Within GFN1-xTB (tight binding), 8H-CSi (uniaxial ε_[11-20] = +1.5%, ε⊥ = 0) is found to have a computed bandgap energy of 2.1 eV. As measured, unstrained CSi (8-layer polytype, P63mc) has a band gap of 2.8 eV (optical).
Al2LuO6Y (Imm2, orthorhombic) (at the lattice parameters of LaYAl2O6) was studied in HSE, where its computed bandgap energy equals 5.9 eV.
Within PBE0, CdSc4Te7 (P-3m1, trigonal) is found to have a computed Eg (direct) of 2.635 eV.
Within revPBE, VW (Cmmm) (+2% biaxial strain in the (001) plane, other dimensions held) is found to have a D(EF) of 1.041 states/eV per atom, an average vF of 4.377 10⁵ m/s, a strain energy per atom of 19.44 meV atom⁻¹ and a mean in-plane stress σ∥ (positive = tensile) of 9.744 GPa.
zinc-blende SZn ((111) biaxial strain, ε = -1%) was studied in mBJ, where its computed Eg (direct) equals 3.812 eV. When unstrained SZn (cubic, F-43m) is measured, the band gap is 3.68 eV (298 K).
Within GGA-PBE, WC-type TaC (P-6m2) (at 3 GPa) (remark: doubtful: it includes the strain energy of another functional's geometry) is found to have an enthalpy referenced to the rock salt (B1) polymorph of 423.7 meV atom⁻¹.
Within r²SCAN, Pt3Ta (Pm-3m, cubic) is found to have a min. optical phonon freq. at Γ (imag. as negative) of 98.09 cm-1.
Within GGA-PBEsol, ordered Ta0.25Nb0.75S2 (P2/m, monoclinic) ((001) biaxial strain, ε = +0.75%) is found to have a density of states within about 0.4 eV of the Fermi energy of 0.559 states/eV per atom, a strain energy per atom of 1.132 meV atom⁻¹ and a mean in-plane stress σ∥ (positive = tensile) of 1.306 GPa.
Within GGA-PBEsol, Ru (Im-3m, cubic) is found to have an average volume per atom of 14 A^3/atom. When Ru (P63/mmc) is measured, the volume is 13.55 Å³/atom (diffraction).
Within SevenNet-l3i5 (machine-learned potential), AsGaAl2N4 (P-42m) is found to have a min. optical phonon freq. at Γ (imag. as negative) of 114.9 cm-1.
GeNiSiTi (Pm, monoclinic) was studied in PET-OMat-S (machine-learned potential), where its ΔHf equals -0.4 eV atom⁻¹.
Within r2SCAN+D3(BJ), AsBeLi (P4/nmm, tetragonal) ((110) biaxial strain, ε = +0.75%) (remark: doubtful: the cell isn't fully relaxed) is found to have a strain energy per atom of 0.470 meV atom⁻¹ and a mean in-plane stress σ∥ (positive = tensile) of 0.729 GPa.
cubic Laves phase Mn2Zr was studied in GGA-PBEsol, where its magnetic moment equals 0.5 μB/atom.
HfTa2Fe (P4/mmm) was studied in GGA-PBE, where its magnetic moment equals 0.1 μB/atom.
GeMg3O4 (C2/m, monoclinic) was studied in rev-vdW-DF2 (remark: doubtful), where its hole effective mass (harmonic mean over directions) equals 1.516 m0.
Mg2N4SiSn (I-4, tetragonal) ((001) biaxial strain, ε = +2%) was studied in HSE06@PBE, where its computed bandgap energy equals 3.3 eV.
AsCu3Mn3Sb2 (P3m1, trigonal) was studied in SevenNet-0 (machine-learned potential), where its ΔHf equals 0.1 eV atom⁻¹.
Within GGA-PBE, Cl12Cs3Pt2Rb (P-4m2, tetragonal) (shear strain of +2.25% between the [001] and [100] directions) is found to have a ⟨dNN⟩ of 2.648 Å, a shortest Pt–neighbor distance in the first coordination shell of 2.350 Å and a maximum distance from Pt to its first-shell neighbors of 2.355 Å.
CaCl4Mg (P2/m, monoclinic) was studied in PBE+D3(BJ), where its average volume per atom equals 25 A^3/atom.
Al8CuNiTi2 (P4/mmm, tetragonal) was studied in SevenNet-l3i5 (machine-learned potential), where its average volume per atom equals 18 A^3/atom.
La3Ru6Fe2C6 (Fmmm) was studied in GGA-PBE, where its average volume per atom equals 13 A^3/atom.
Within rigid-ion Morse (force field), Al2O3 (R3m) (-0.75% uniaxial strain along [11-20]) is found to have a strain energy per atom of 0.270 meV atom⁻¹ and a σ (uniaxial, tension positive) of -1.411 GPa.
Within GGA-PBE, ordered Ta0.8Nb0.2C (R-3m, rhombohedral) (uniaxial strain ∥ [0001]: -1%) is found to have an average volume per atom of 11 A^3/atom.
Ge2Si2TaTi (F222, orthorhombic) was studied in MACE-MPA-0 (machine-learned potential), where its ΔHf equals -0.4 eV atom⁻¹.
ReS3SeW (P3m1, trigonal) was studied in optB88-vdW, where its average volume per atom equals 19 A^3/atom.
N4PSc4Ti (Cm, monoclinic) ((100) biaxial strain, ε = -1.5%) was studied in GGA-PBEsol, where its density of states within about 0.2 eV of the Fermi energy equals 0.206 states/eV per atom, its strain energy per atom equals 6.891 meV atom⁻¹ and its mean in-plane stress σ∥ (positive = tensile) equals -5.951 GPa.
Within MACE-MPA-0 (machine-learned potential), CoMoRe6 (P-6m2, hexagonal) ((11-20) biaxial strain, ε = +2%) is found to have an average volume per atom of 15 A^3/atom.
AlBN2 (P3m1, trigonal) ((0001) plane strained biaxially by -4.5%, remaining dimensions unchanged) was studied in GW (G0W0 from PBEsol), where its computed Eg (direct) equals 6.637 eV.
ordered Hf0.125Zr0.875N (I4/mmm, tetragonal) was studied in GGA-PBE, where its ΔHf equals -1.8 eV atom⁻¹.
Within GGA-PBEsol, Co6Fe5NiPt2 (P4mm, tetragonal) is found to have a lattice parameter a of 2.804 Å, a unit-cell edge length c of 20.47 Å, a density of 11.16 g/cm³, a ⟨dNN⟩ of 2.422 Å, a shortest Co–neighbor distance in the first coordination shell of 2.374 Å and a maximum distance from Co to its first-shell neighbors of 2.804 Å.
Within MACE-MPA-0 (machine-learned potential), Ga3Te4 (Fd-3m, cubic) is found to have an average volume per atom of 29 A^3/atom.
Cs2O8RbTa (I-42m, tetragonal) was studied in LDA, where its average volume per atom equals 17 A^3/atom.